Calculations on C2 Ca1 (space group #139) with r2SCAN yield a calculated Eg^dir of 2.713 eV.

Experimentally, InP (F-43m) has a band gap of 1.35 eV (sphalerite, at Γ). Calculations on zinc-blende InP (space group F-43m) with GW (G0W0@PBE) yield a calculated Eg^dir of 1.168 eV.

With r2SCAN, we obtain for half-Heusler ScNiSb (space group F-43m) (at 5 GPa) a calculated Eg^dir of 1.493 eV.

In experiments on Mg1 O2 Zn1 (alloy, P63mc), the band gap is 4.5 eV (film). With PBEsol, we obtain for Mg1 O2 Zn1 (space group #123) a calculated Eg^dir of 2.879 eV.

Experimentally, unstrained SiC (3C, F-43m) has a smallest direct gap of 6.0 eV (298 K). With LDA, we obtain for beta-SiC (-3.6% biaxial strain in the (001) plane, other dimensions held) a calculated Eg^dir of 4.595 eV.

Calculations on B1 Ge1 Li1 O4 (space group #82) (at 1.5 GPa) with HSE06@PBE yield a calculated Eg^dir of 6.970 eV.

Experiment gives unstrained ZnO (zinc blende, F-43m) a band gap of 3.27 eV. Calculations on ZnO (space group F-43m) (-3% biaxial strain in the (111) plane) with GW (G0W0@PBE) yield a calculated Eg^dir of 1.808 eV.

With LDA, we obtain for Cd2SeTe (space group P-4m2) a calculated Eg^dir of 0.362 eV.

Calculations on As1 Na1 Zn1 (space group #129) with LAK yield a calculated Eg^dir of 1.088 eV.

Calculations on Al2 In1 P3 (space group #119) (on the lattice of GaAl2P3) with HSE06@PBE yield a calculated Eg^dir of 2.467 eV.

Calculations on InAl3Sb2As2 (space group P-4m2) with GW (G0W0@PBE) yield a calculated Eg^dir of 1.544 eV.

Experiment gives unstrained MgF2 (P42/mnm) a band gap of 12.4 eV (reflectance). Calculations on rutile MgF₂ (space group #136) (+2% uniaxial strain along [001]) with PBE yield a calculated Eg^dir of 6.952 eV.

Calculations on Mg3 Pb1 Se4 (space group #215) with WC yield a calculated Eg^dir of 1.778 eV.

With PBE, we obtain for antifluorite Li₂S (space group #225) a calculated Eg^dir of 4.267 eV.

Experimentally, unstrained SnO2 (rutile, P42/mnm) has a band gap of 3.8 eV (powder, UV-vis-NIR diffuse reflectance). With HSE06@PBE, we obtain for rutile SnO₂ (+1.5% biaxial strain in the (001) plane) a calculated Eg^dir of 2.598 eV.

With GW (G0W0@PBE), we obtain for wurtzite SiGe (space group #186) (+1.2% biaxial strain in the (0001) plane) a calculated Eg^dir of 0.686 eV.